Calculations on Sc4FeSeS2 [P2/m] with r2SCAN+rVV10 yield a mean atomic volume of 18.6 Å^3/atom.
With DFT-PBEsol, we obtain for tetragonal CoFe14Ni [I4/mmm, no. 139] a mean atomic volume of 11.0 Å^3/atom.
With PET-MAD-S 1.6 (machine-learned potential), we obtain for AgPtCu2 [P2/c] (+1% biaxial strain in the (001) plane) a mean atomic volume of 14.3 Å^3/atom.
With DFT-PBEsol, we obtain for trigonal Ga2Pt2ScSr [P-3m1, no. 164] a mean atomic volume of 20.2 Å^3/atom.
Calculations on tetragonal BOPV [P4/nmm, no. 129] with SevenNet-0 (machine-learned potential) (remark: doubtful: it relaxed to a cell whose proportions differ from the given one's by over 8%) yield a mean atomic volume of 11.8 Å^3/atom.
Calculations on monoclinic CoFe2Pd3 [P2/m, no. 10] with PET-OMat-S (machine-learned potential) yield a mean atomic volume of 13.7 Å^3/atom.
With DFT-PBEsol, we obtain for tetragonal HfMg2Pb [P4/mmm, no. 123] a mean atomic volume of 21.4 Å^3/atom.
Calculations on tetragonal Ni4S4Sn [I-42m, no. 121] with DFT (r2SCAN) yield a mean atomic volume of 16.4 Å^3/atom.
Calculations on FeAlSn [I4mm] (+0.75% biaxial strain in the (001) plane) with DFT-PBEsol yield a mean atomic volume of 15.3 Å^3/atom.
With HSE06+D3, we obtain for AlSeCl [Pmmn] (at 1 GPa) a mean atomic volume of 21.1 Å^3/atom.
Calculations on orthorhombic Ni3Se2 [Cmcm, no. 63] with DFT-PBEsol yield a mean atomic volume of 13.4 Å^3/atom. Measurements on Ni3Se2 (R32) find a volume of 15.22 Å³/atom (diffraction).
Calculations on Y4SnSbS2 [P2/m] with PET-OMAD-S (machine-learned potential) yield a mean atomic volume of 24.4 Å^3/atom.